Computed values

ScBeCF (space group No. 166) | rev-vdW-DF2 | volume: 10.5 Å³ per atom
Lu3Mn5O14 (space group R-3m) | r2SCAN+U | site magnetic moment (max.): 3.46 Bohr magnetons | μ_0M: 0.81 T | energy gain of the FM state over the most stable alternative spin configuration: 4 meV per magnetic atom
Cs2Cu2TiSe4 (space group No. 132) | r2SCAN+rVV10 | modulus of elasticity in shear: 21 GPa | elastic modulus (E): 53 GPa
orthorhombic Y2TiO5 (space group No. 62) | DFT-HSE06 | calculated energy gap: 5.20 eV
Pd2Cu5Be5 (space group No. 129) | DFT-PBEsol | volume: 10.3 Å³ per atom
Mg4Cu20CdZn15 (space group No. 166) | DFT-r2SCAN | red-green coordinate a* minus yellow-blue coordinate b*: 19
BeWO(PO4)2 (space group No. 13), temperature: 300 | DFT-r2SCAN | largest principal value of the r2SCAN BTE lattice thermal conductivity tensor at 300 K: 12.88 W/(m·K) | mean κ_lat at 300 K with no phonon–isotope scattering (r2SCAN phonon BTE): 11.34 W/(m·K) | r2SCAN BTE 4ph share of heat-carrying phonon scattering at T = 300 K: 4.7 % | thermal-conductivity-weighted median phonon mean free path at 300 K from r2SCAN BTE calculations: 67.9 nm | phononic thermal conductivity κ_ph parallel to the crystallographic a axis at 300 K from the BTE at the r2SCAN level: 12.88 W/(m·K) | κ_ph(300 K) parallel to b from the Peierls–Boltzmann equation at the r²SCAN level: 11.54 W/(m·K)
(13-1) NaAu3Hf2O6 surface (space group No. 12) | DFT-r2SCAN | γ_surf: 0.86 J m⁻²
Hf2Ta2O9 (space group No. 10) | r2SCAN, harmonic | softest optical mode frequency at the Γ point (r2SCAN, negative for an unstable mode): 30 cm^-1 | highest optical phonon frequency at the Gamma point calculated with r2SCAN without LO/TO splitting: 931 cm^-1 | r2SCAN frequency of the softest cell-doubling mode (imaginary shown as negative): 21 cm^-1 | max. imag. phonon freq. (r2SCAN, listed as negative, 0 if none): 0 cm^-1 | r2SCAN phonon frequency averaged over all modes: 364 cm^-1 | r2SCAN first phonon gap ω_top/ω_bottom (no gap = 1): 1
Ni2RuIr2 (space group No. 12) | r2SCAN+rVV10 | magnetic moment per atom: 0.00 μB/atom
rock salt SrTe, wavelength: 589 | HSE06 with independent particles, at long wavelengths | independent-particle refractive index n(λ → ∞) from the HSE06 band structure: 2.30 | long-wavelength birefringence in the independent-particle approximation with HSE06 bands: 0.000 [experiment: refractive index 2.41 (at 589 nm)]
Ti3O3N2 (space group No. 63) | DFT-r2SCAN | ρ: 3.99 g cm⁻³ | E_compound − E_competing phases: 14 meV per atom | cohesive energy: 6.62 eV atom⁻¹
ZnPt3O4 (space group No. 218) | DFT-r2SCAN | volume: 11.8 Å³ per atom
(001) Ca2H2Te surface (space group No. 139) | DFT-r2SCAN (remark: may be polar) | γ_surf: 1.62 J m⁻²
Li2Ti3O6 (space group I41/amd) | DFT-r2SCAN | modulus of elasticity in shear: 120 GPa | elastic modulus (E): 293 GPa
GaAlO3 (space group R32) | DFT-HSE06 | calculated smallest direct gap: 6.18 eV [experiment: GaAlO3 (alloy, R-3c): band gap 6.45 eV (film, XPS energy-loss onset)]
(01-12) TlCoTe2 surface (space group No. 164) | DFT-r2SCAN | γ_surf: 0.29 J m⁻²
ordered Hf0.5Ti0.5O2 (space group No. 13) | DFT-HSE06 | calculated energy gap: 4.94 eV [experiment: Hf0.5Ti0.5O2 (orthorhombic, Pbcn): optical gap 3.42 eV (film, annealed, indirect allowed transition, XPS Hf:Ti 0.38:0.62, optical absorption)]
Co2As (space group No. 38) | DFT-r2SCAN | ρ: 8.81 g cm⁻³ | E_compound − E_competing phases: 136 meV per atom | cohesive energy: 4.11 eV atom⁻¹ | density of states at the Fermi level: 0.60 per eV per atom [experiment: Co2As (phase not stated): density 8.28 g/cm³]
WBO4 (space group No. 38) | DFT-r2SCAN | modulus of elasticity in shear: 121 GPa | elastic modulus (E): 300 GPa
TlBaLaSc2Se2S4 (space group Cc), temperature: 300 | Boltzmann equation in PET-MAD, on a structure that the potential relaxed and DFT didn't | directionally averaged lattice contribution to the thermal conductivity at 300 K (MLFF + BTE): 0.53 W/(m·K) | highest principal lattice thermal conductivity at 300 K from the Peierls–Boltzmann equation with a machine-learned force field: 0.74 W/(m·K) | ratio of maximum to minimum directional lattice thermal conductivity at 300 K from the Boltzmann transport equation with a machine learning interatomic potential: 1.97 | κ_L,avg (300 K, isotopically pure, BTE, MLIP): 0.53 W/(m·K) | average phonon broadening relative to mode frequency at 300 K from the BTE with a machine-learning force field: 5.91 % | relative coherence contribution to the lattice thermal conductivity at 300 K (BTE, machine-learned potential): 45.37 %
Fe5Ti2WO12 (space group No. 1) | r2SCAN+U | ρ: 5.81 g cm⁻³ | E_compound − E_competing phases: 51 meV per atom
(001) GdAlNb2O6 surface (space group No. 12) | DFT-r2SCAN | γ_surf: 1.65 J m⁻²
orthorhombic-I TiO2 | DFT-HSE06 | calculated energy gap: 3.80 eV [experiment: band gap 3.2 eV (brookite, direct)]
In2GaAlTe4 (space group No. 156), carriers: holes | PBEsol, with HSE06's band energies | acoustic-phonon contribution to the hole resistivity, to the nearest 5%: 10 % | HSE06 valence-band density-of-states mass: 0.47 m_e
BaYb3O4 (space group R-3m) | DFT-r2SCAN | ρ: 9.83 g cm⁻³ | E_compound − E_competing phases: 40 meV per atom | cohesive energy: 5.47 eV atom⁻¹ | density of states at the Fermi level: 0.79 per eV per atom
ZnGa2GeN4 (space group No. 121), temperature: 300 | DFT-r2SCAN | largest principal value of the r2SCAN BTE lattice thermal conductivity tensor at 300 K: 91.96 W/(m·K) | mean κ_lat at 300 K with no phonon–isotope scattering (r2SCAN phonon BTE): 98.07 W/(m·K) | r2SCAN BTE 4ph share of heat-carrying phonon scattering at T = 300 K: 3.0 % | thermal-conductivity-weighted median phonon mean free path at 300 K from r2SCAN BTE calculations: 355.3 nm | phononic thermal conductivity κ_ph parallel to the crystallographic a axis at 300 K from the BTE at the r2SCAN level: 86.91 W/(m·K) | κ_ph(300 K) parallel to b from the Peierls–Boltzmann equation at the r²SCAN level: 86.91 W/(m·K)
CdIr2Se4 (space group Fd-3m) | evGW0 from r2SCAN | E_g^dir (evGW₀): 1.60 eV
CaAlZr6N8 (space group No. 156) | DFT-PBEsol | ρ: 6.29 g cm⁻³ | E_compound − E_competing phases: 43 meV per atom | density of states at the Fermi level: 0.22 per eV per atom
PbBi2Te2Se2 (space group No. 166) | HSE06 with spin-orbit coupling | energy gap E_g from HSE06 with spin-orbit interaction: 0.41 eV | E_inv (HSE06, negative for inverted bands): -0.47 eV | HSE06 topological band gap: 0.41 eV
Zr5Al (space group No. 187) | DFT-r2SCAN | volume: 22.1 Å³ per atom
PtZnSn (space group No. 216) | r2SCAN, from the optical spectrum | free-carrier plasma frequency ω_p: 8.10 eV